Calculated properties

| Formula | Space group | observed | Method | Mean atomic volume [Å3/atom] |
|---|---|---|---|---|
| TiO2 | P63/mmc | TiO2 (P42/mnm): volume = 10.39 Å³/atom (300 K, diffraction) | rigid-ion Morse (force field) | 23.3 |
| Hf₂ZrSTe₅ | Cm, #8 | - | r2SCAN+D3(BJ) | 29.7 |
| 3C-SiC | F-43m | volume = 10.35 Å³/atom (diffraction) | rSCAN | 10.3 |
| Sr₂ZrTiO₆ | I4/m, #87 | - | SevenNet-l3i5 (machine-learned potential) | 13.3 |
| Sc₂BAlN₄ | P3m1, #156 | - | PBEsol | 11.2 |
| In₅P₂As₂Sb | Imm2, #44 | - | PBE+D3(BJ) | 28.7 |
| Si₂GeO₆ | C2, #5 | - | r2SCAN | 12.9 |
| β-Sn₃N₄ | - | - | PBE | 17.1 |
| Sb₂Se₂Te | R3m, #160 | volume = 28.79 Å³/atom (diffraction) | PBE+D3(BJ) | 27.9 |
| cubic AlN | F-43m, #216 | AlN (P63mc): volume = 10.43 Å³/atom (diffraction) | LAK | 10.5 |
| Al₂In₂P₂AsSb | Pmm2, #25 | - | PET-OMat-S (machine-learned potential) | 26.3 |
| beta-tin Si | I4₁/amd, #141 | Si (Fd-3m): volume = 20.02 Å³/atom (298 K, diffraction) | GFN1-xTB (tight binding) | 16.8 |
| Mg3Cd3Te5S | P31m | - | PET-MAD-S 1.6+D3(BJ) (machine-learned potential) | 31.8 |
| MnTe₂ | Pa-3, #205 | - | PET-OMat-S (machine-learned potential) | 21.4 |
| K₅Cl₃Br₂ | R-3m, #166 | - | PBEsol | 31.9 |
| Cs₂PdPt₂Se₄ | Fmmm, #69 | - | r2SCAN | 29.9 |
| cubic perovskite SrSnO₃ | - | SrSnO3 (Pnma): volume = 13.07 Å³/atom (diffraction) | PW91 | 13.7 |
| TaNb₃C₄ | Pm-3m, #221 | - | PET-OMAD-S (machine-learned potential) | 11.0 |
| InAs | - | volume = 27.79 Å³/atom (diffraction) | PBEsol | 28.3 |
| ilmenite CdSnO3 | R-3 | - | MACE-MPA-0 (machine-learned potential) | 13.5 |
| Cs₂Pb₂Cl₅F | Amm2, #38 | - | PBE | 34.3 |
| In2B2N2AsP | Pm | - | PET-OMat-S (machine-learned potential) | 14.7 |
| Cd₆SeS₅ | P31m, #157 | - | Stillinger-Weber (force field) | 25.3 |
| LaNiSi | I4₁md, #109 | - | PET-OMat-S (machine-learned potential) | 20.4 |
| ZrTiGe2Si2 | F222 | - | PBE | 16.4 |
| TaNbO₅ | Pmc2₁, #26 | - | PBE | 17.9 |
| TiPtNiAl3 | Amm2 | - | PET-OMat-S (machine-learned potential) | 14.3 |
| SnSiO₄ | Pmn2₁, #31 | - | PBE | 10.2 |
| InAl₃P₄ | I-42m, #121 | - | GFN1-xTB (tight binding) | 22.6 |
| Fe₂Co₂PdPtMn₂ | R3m, #160 | - | PBE | 13.4 |
| PtGe2 | Pnnm | volume = 17.39 Å³/atom (diffraction) | r2SCAN | 17.7 |
| CuNiAl2 | P4/mmm | - | PBE | 12.7 |